Computed values

compound; space group; case; method; remark; result; experiment
Na2SeO; P63mc; -; DFT-LDA; -; energy of formation -1.0 eV per atom; -
ordered Ba0.5Ca0.5ZrO3; P4/mmm; -; PBE+rVV10L; doubtful: it includes the strain energy of another functional's geometry; energy relative to the Amm2 structure 16.68 meV/atom; -
Hf1 Mn6 Sn6; P6/mmm; -; r2SCAN meta-GGA; -; largest spin moment on one atom 2.637 μB; ordered moment = 2.18 μB (powder, for Mn, 2 K, neutron diffraction)
FeCoNi2; Pmm2; -1% biaxial strain in the (001) plane; DFT (PBE); -; net moment 1.4 μB per atom; -
Ti4CN3; R-3m; -3% biaxial strain in the (0001) plane; GFN1-xTB (tight binding); -; volume 9 Å³ per atom; -
LaCuS2; P21/c; -1% uniaxial strain along [010]; DFT (PBE); -; volume 21 Å³ per atom; unstrained LaCuS2 (P21/c): volume = 20.70 Å³/atom (diffraction)
Au1 Cr4 In1 Se8; F-43m; in the AuInCr4S8 lattice; DFT (PBEsol); -; net moment 0.8 μB per atom; -
La1 Mn2 O6 Sc1; P-3m1; -; LAK; -; largest spin moment on one atom 3.754 μB; -
Co1 Fe2 Pd1; Cmmm; -; EAM (force field); -; "shear modulus (Hill average) 50.08 GPa; Young's modulus (Hill average) 135.9 GPa; Poisson's ratio (Hill average) 0.356; longitudinal speed of sound in a polycrystal 4.943 km/s; transverse speed of sound in a polycrystal 2.335 km/s; elastic Debye temperature 336.9 K"; -
Mg2Zn3S4Se; R3m; -; DFT (PBE); -; volume 22 Å³ per atom; -
epsilon-TiH2; I4/mmm; -; r2SCAN meta-GGA; -; energy of formation -0.5 eV per atom; formation enthalpy = -144.3 kJ/mol (298.15 K)
ordered KSn0.5Ge0.5Cl3; Pm; +1.5% (100) biaxial strain; r2SCAN meta-GGA; -; mean electron mass 1.89 electron masses; -
alpha-lead dioxide; -; -; DFT (PBEsol); -; "lattice constant a 5.084 Å; lattice constant b 5.930 Å; lattice constant c 5.484 Å; density 9.609 g/cm³; mean distance to the nearest neighbour 2.149 Å"; a = 4.947, b = 5.951, c = 5.497 Å (diffraction, on the paper's own axes), density = 9.75 g/cm³ (α (columbite type))
Al2 Ga1 O6 Sc1; R3; -; DFT (PBE); without LO-TO splitting; top optical phonon 669 cm⁻¹; -
Mo1 Se1 Te1; P-6m2; -; DFT-LDA; -; "elastic constant C13 14.81 GPa; elastic constant C33 56.39 GPa; elastic constant C44 24.52 GPa"; -
Pd (palladium); -; -3% (110) biaxial strain; r2SCAN meta-GGA; -; "density of states within about 0.2 eV of the Fermi level 1.875 states/eV per atom; mean Fermi velocity 3.257 10⁵ m/s; energy relative to the unstrained cell 17.05 meV/atom; mean in-plane stress, positive in tension -6.229 GPa"; -